Li6Zr2O7 (C2/c): calculated and measured properties

Volume
- lab: 10.46 Å³/atom (diffraction)
- calculated, HSE06: 10.35 Å³/atom
- calculated, the RPA on the volume (on r²SCAN's orbitals): 10.4 Å³/atom
- calculated, r²SCAN: 10.42 Å³/atom